Task: estimate the rigid-ion Morse (force field) result for GeO2 in I4_1/amd, #141.
Answer: cell volume per atom 10 Å³/atom
Experimentally, GeO2 (P42/mnm) has a volume of 9.26 Å³/atom (diffraction).

Q: What does r²SCAN give for anatase-type ZrO2 in I41/amd?
A: The lowest zone-centre optic mode frequency (negative when imaginary) is 135.5 cm^-1, the relative permittivity ε_r (electronic contribution, averaged over directions) is 4.122, the orientationally averaged refractive index in the long-wavelength limit is 2.030 and the birefringence Δn (n_e − n_o) is -0.037.
When ZrO2 (phase not stated) is measured, the electronic permittivity is 4.8 (from refractive index squared), the refractive index is 2.13 and the size of the birefringence is 0.07.